Compound & Space group & System & Functional & Remark & Result & expt. \\
\hline
hexagonal WO$_{3}$ & P6/mmm & (11-20) face, 12.3 Å thick & GGA-PBE & - & electron affinity χ 6.3 eV & WO3 (P21/c): electron affinity 6.4 eV \\
InGaAlP$_{3}$ & P3m1 & (11-20) face, 4.0 Å thick & GGA-PBE & - & calculated lowest direct bandgap 2.243 eV & - \\
orthorhombic ZnSiN$_{2}$ & Pna2$_{1}$ & (100) face, 10.6 Å thick & GGA-PBE & - & electron affinity χ 3.6 eV & - \\
LiCuHf$_{2}$Se$_{5}$ & Cmcm & - & PBE+D3(BJ) & - & lattice parameter a 3.707 Å; lattice parameter b 12.74 Å; c-axis lattice parameter 16.15 Å; density ρ 7.162 g/cc; mean distance to the closest neighbouring atom 2.564 Å; average layer spacing d$_{avg}$ 6.370 Å & - \\
CuAu-ordered Ga2SbAs & P-4m2 & In substituting for Ga, 1 in 16 & PBE+D3 & - & calculated gap between the highest occupied and lowest unoccupied levels 0.034 eV & - \\
Ba$_{3}$Zn$_{2}$As$_{4}$ & C2/m & (010) face, 9.0 Å thick & optB86b-vdW & doubtful: the gap is so narrow that the bands may be crossed or inverted & calculated VBM–CBM gap 0.1 eV & - \\
Fe3CoNi4B4 & Amm2 & - & r²SCAN & - & magnetic moment per atom 0.8 Bohr magnetons per atom & - \\
Zr3Se2S4 & P-1 & sheet, 1 layer & HSE06@PBE & - & ionization potential 6.6 eV & - \\
LiGaTe$_{2}$ & - & (11-20) surface slab, approximately 11 Å thick, indexed in the ordered unit cell, with Se on the outermost Te sites & HSEsol & - & electron affinity χ 4.3 eV & - \\
rutile TiO2 & P42/mnm & (100) surface, 13.9 Å film & HSE & - & calculated VBM–CBM gap 3.7 eV & bulk TiO2 (rutile, P42/mnm): band gap 3.0 eV (bulk) \\
B3N2P & P3m1 & - & GGA-PBEsol & - & ΔE$_{f}$ -0.6 eV per atom & - \\
ordered ZnSe$_{0.8}$Te$_{0.2}$ & R3m & (11-20) face, 6.0 Å thick & DFT-LDA & - & electron affinity χ 4.0 eV & - \\
LiMgPdHg & F-43m & - & GGA-PBE & - & electronic DOS in a window of about ±0.2 eV centered on the Fermi energy 0.358 states/eV per atom; mean carrier speed at the Fermi energy 9.386 10⁵ m/s; Hill-averaged shear modulus G$_{H}$ 17.63 GPa; VRH-averaged elastic modulus E 48.90 GPa; elastic constant C$_{11}$ 76.27 GPa; elastic constant C$_{12}$ 69.62 GPa & - \\
RbAuI$_{3}$ & C2/m & - & HSE06@PBE & - & calculated VBM–CBM gap 1.2 eV & band gap 1.11 eV (distorted double perovskite, monoclinic, powder absorption spectroscopy) \\
Ga$_{3}$PAsSb & Imm2 & (100) face, 8.2 Å thick & HSE06@PBE & - & calculated VBM–CBM gap 1.3 eV & - \\
ScAu$_{2}$ & I4/mmm & (100) face, 3.5 Å thick & GGA-PBEsol & - & γ$_{surf}$ 1.7 J m-2 & - \\
L10 FeNi & - & (110) face, 3.5 Å thick & AM05 & - & γ$_{surf}$ 3.0 J m-2 & - \\
chalcopyrite BeSnAs$_{2}$ & I-42d & neutral As on the Sn site, 32-atom supercell & r²SCAN & - & average nearest-neighbor outward relaxation at the defect site -0.028 Å; maximum host-atom displacement 0.052 Å & - \\
TiGeO4 & C2/c & V substituting for Ti, 1 in 4 & GGA-PBEsol & doubtful: it relaxed to a cell whose proportions differ from the given one's by over 8% & calculated max. energy gap near E$_{F}$ 1.348 eV; calculated gap between the highest occupied and lowest unoccupied levels 0.359 eV & - \\
cubic Cs$_{3}$AlF$_{6}$ & - & (110) face, 9.8 Å thick & PBE0@PBE & - & ionization potential 8.8 eV & - \\
half-Heusler ZrNiSn & F-43m & - & CHGNet 0.3.0 (machine-learned potential) & - & atomic volume 19 Å³/atom & volume 18.91 Å³/atom (diffraction) \\
In6Al & C2/m & (100) surface, 5.8 Å film & rev-vdW-DF2 & - & calculated VBM–CBM gap 0.0 eV & - \\
Sb$_{2}$SeTe$_{2}$ & R3m & 2D form, 2 layers thick & HSE06@PBE & doubtful & ionization potential 5.3 eV & - \\
YSc$_{4}$Al$_{2}$N$_{7}$ & Cm & - & SevenNet-0 (machine-learned potential) & - & atomic volume 11 Å³/atom & - \\
AgAu & - & (101) surface slab, t$_{film}$ ≈ 10 Å, surface ∥ parent {111}_cubic, outermost Ag → Fe & GGA-PBE & - & mean distance to the closest neighbouring atom 2.783 Å; thickness t measured between outermost atomic centres 7.201 Å; first-neighbor distance from a substitutional site to the film's host atoms 2.680 Å & - \\
AgCuNiSn & Pmn2$_{1}$ & (100) face, 8.7 Å thick & GGA-PBE & doubtful: it includes the strain energy of another functional's geometry & γ$_{surf}$ 0.8 J m-2 & - \\
PdSb2 & Pa-3 & neutral Sb-on-Pd antisite, 24-atom cell & optB88-vdW & - & electronic DOS in a window of about ±0.4 eV centered on the Fermi energy 0.384 states/eV per atom & - \\
ZrO$_{2}$ & Pnma & (001) face, 9.7 Å thick & SevenNet-l3i5 (machine-learned potential) & - & γ$_{surf}$ 0.7 J m-2 & ZrO2 (monoclinic, P21/c): mean surface energy 2.9 J/m² (surface enthalpy, hydrated surface, averaged over facets, calorimetry on nanoparticles) \\
Ta$_{2}$O$_{5}$ & Pmmn & (010) face, 6.5 Å thick & GGA-PBE & doubtful: it includes the strain energy of another functional's geometry & γ$_{surf}$ 0.6 J m-2 & - \\
Au$_{2}$Cu & P-3m1 & (0001) face, 20.1 Å thick & r²SCAN & - & electronic DOS in a window of about ±0.2 eV centered on the Fermi energy 0.271 states/eV per atom & - \\
ordered Al$_{0.5}$Ga$_{0.5}$As & Cm & - & PW91 & - & calculated lowest direct bandgap 1.176 eV & - \\
ordered Ga$_{0.5}$Al$_{0.5}$Sb & P-4m2 & Bi substitutional on Sb, 1 in every 16 substituted & PBE0 & - & calculated max. energy gap near E$_{F}$ 1.983 eV; calculated gap between the highest occupied and lowest unoccupied levels 1.983 eV & - \\